Calculated properties

[PBEsol+D3] tetragonal SbGaP2 in P-4m2, #115: volume = 24.0 Å³/atom
[PET-MAD-S 1.6 (machine-learned potential)] rhombohedral HfTiBN in R3m, #160, +1% (0001) biaxial strain: volume = 11.8 Å³/atom
[DFT (PBEsol)] cubic GeSiO4 in F-43m, #216: volume = 18.9 Å³/atom
[rVV10] trigonal Pb5C4Ge in P3m1, #156: volume = 22.3 Å³/atom
[MEAM (force field)] trigonal Fe3Co2Mn in P-3m1, #164, +1.5% (0001) biaxial strain: volume = 12.0 Å³/atom
[DFT (PBE)] bcc Ag: volume = 18.0 Å³/atom [expt.: Ag (Fm-3m): volume = 17.06 Å³/atom (diffraction)]
[AM05] Pb2SnTiO6 in Amm2 (remark: doubtful): volume = 13.1 Å³/atom
[DFT (LDA)] rhombohedral ZnHgSTe in R3m, #160: volume = 26.1 Å³/atom